DFT results

Crystal; Space group; Case; Theory; Remark; Result; experiment
ZrCd3; Pm-3m, No. 221; (111)-oriented surface, 10.0 Å film; DFT (LDA); -; E_vac − E_F 4.20 eV; -
Cr3Si-type Mo3Al; -; Mg-for-Al substitution, 1 in 8; r²SCAN+SOC; -; density of states within about 0.4 eV of the Fermi energy 0.411 states/eV per atom; -
Pb4S3Se; P-1; neutral Li interstitial, 32-atom cell; AM05; -; "calculated largest energy gap near the Fermi level 0.395 eV; calculated HOMO-LUMO energy gap ΔE_HL 0.000 eV"; -
AgCu6; Immm, No. 71; (010)-oriented surface, 8.7 Å film; DFT-HSE06; -; E_vac − E_F 4.27 eV; -
CuC4N2H4Cl2; -; neutral Cl vacancy in a sheet, 26-atom cell; HSE12; doubtful; IP 4.61 eV; -
RhPt2Pd8; C2/m, No. 12; (001)-oriented surface, 5.9 Å film; SOGGA; -; E_vac − E_F 5.05 eV; -
Cs2TiBr5I; I4mm, No. 107; -; SCAN0; -; "calculated largest energy gap near the Fermi level 3.191 eV; calculated HOMO-LUMO energy gap ΔE_HL 3.191 eV"; -
LaAg2Zn; R-3m, No. 166; (11-20)-oriented surface, 6.9 Å film; HSE12+SOC; doubtful: it includes the strain energy of another functional's geometry; surface energy σ 0.91 J/m²; -
A15 V3Ir; -; -; r²SCAN+rVV10; -; density of states within about 0.4 eV of the Fermi energy 0.728 states/eV per atom; -
Ba3Hf2MnO9; P-3m1; -; AM05; -; calculated energy gap 1.55 eV; -
La5Zn2Te; I4/mcm, No. 140; neutral Te self-interstitial, 32-atom cell, from the pure elements; DFT-HSE06; doubtful: it includes the strain energy of another functional's geometry; energy of formation -1.59 eV; -
WSSe; Pm, No. 6; 2D slab, 4 layers; PET-OMAD-S+D3(BJ) (machine-learned potential); -; cleavage energy 0.95 J/m²; -
Cs2ThCl6; Fm-3m, No. 225; (111)-oriented surface, 18.5 Å film; DFT-HSE06; -; calculated energy gap 6.65 eV; -
Cr8Ru5; R-3m, No. 166; -; SevenNet-l3i5 (machine-learned potential); -; "G_VRH 59.36 GPa; aggregate Young's modulus Y (VRH) 163.8 GPa; single-crystal elastic constant C11 312.5 GPa; single-crystal elastic constant C12 188.5 GPa; single-crystal elastic constant C13 171.7 GPa; single-crystal elastic constant C33 359.9 GPa"; -
Ga6AlP2As5; Cm, No. 8; Ge-for-Ga substitution (site 6 of 6), 1 in 12; DFT-HSE06; -; "calculated largest energy gap near the Fermi level 1.320 eV; calculated HOMO-LUMO energy gap ΔE_HL 0.000 eV"; -
HfZr4C4N; I4/mmm, No. 139; (110)-oriented surface, 4.6 Å film; HSEsol; doubtful: it includes the strain energy of another functional's geometry; surface energy σ 1.96 J/m²; -
Ti2SiGe3; C222, No. 21; neutral Ge-on-Si antisite, 36-atom cell, from the pure elements; DFT-PBEsol; -; energy of formation 0.17 eV; -
RuCo2NiPtAl5; Amm2; -; PBEsol+DMFT; -; "largest paramagnetic-state d-shell local moment at long times 0.270 μ_B; largest unscreened (instantaneous) d-shell local moment 1.347 μ_B; effective mass enhancement 1.342"; -
RuCo2Ni2; C2/m, No. 12; (100)-oriented surface, 10.8 Å film; DFT-HSE06; doubtful: it includes the strain energy of another functional's geometry; surface energy σ 1.88 J/m²; -
Heusler MnPd2In; -; -; DFT-HSE06; -; "density of states within about 0.2 eV of the Fermi energy 0.326 states/eV per atom; degree of spin polarisation around E_F -12.81 %; maximum atom-resolved spin moment 4.511 μ_B"; ordered moment = 4.3 μB (powder, for Mn, neutron diffraction)
HfTi2GeO8; Pmm2, No. 25; N-for-O substitution (site 6 of 8), 1 in 32; SevenNet-0 (machine-learned potential); -; substitution energy 4.63 eV; -
Cd3HgS4; P1; neutral Cd vacancy (site 6 of 6), 32-atom cell, from the pure elements; DFT-PBEsol; -; energy of formation 3.87 eV; -
TiMoC; R3m, No. 160; Nb-for-Mo substitution (site 2 of 2), 1 in 8; MS-PBEl; -; density of states within about 0.4 eV of the Fermi energy 0.738 states/eV per atom; -
NaAsS2; C2/c, No. 15; (001)-oriented surface, 11.0 Å film; vdW-DF2; -; IP 5.50 eV; -
SnSi2GeSe8; C2, No. 5; -; BEEF-vdW; -; enthalpy of mixing ΔH_mix from the C2 end members SnGe3Se8 and SnSi3Se8 -6.200 meV/atom; -
Sr2Au2Bi; Cmmm, No. 65; (110)-oriented surface, 9.0 Å film; DFT-PBEsol; -; surface energy σ 0.87 J/m²; -
Pt2In3; P-3m1; Li substituting for In (11-fold site), 1 in 18; PET-OMat-S (machine-learned potential); -; substitution energy -0.59 eV; -
MnRhCoSi; F-43m, No. 216; -; DFT-HSE06; -; "density of states within about 0.2 eV of the Fermi energy 0.213 states/eV per atom; degree of spin polarisation around E_F 61.33 %; maximum atom-resolved spin moment 3.777 μ_B"; -
TiWB2; Pmc21, No. 26; neutral B self-interstitial, 32-atom cell, from the pure elements; r²SCAN+SOC; -; energy of formation 3.88 eV; -
LaZnGa3; I4mm, No. 107; -; DFT-HSE06; -; density of states within about 0.4 eV of the Fermi energy 0.211 states/eV per atom; -
Ag2C2N2TeS; Pmn21, No. 31; -; TPSS; doubtful: it includes the strain energy of another functional's geometry; enthalpy of mixing ΔH_mix from the Pnnm end members AgCNS and AgCNTe 12.54 meV/atom; -
TaNbW2; F-43m; Ti substituting for Nb, 1 in 8; DFT-PBEsol; -; density of states within about 0.4 eV of the Fermi energy 0.729 states/eV per atom; -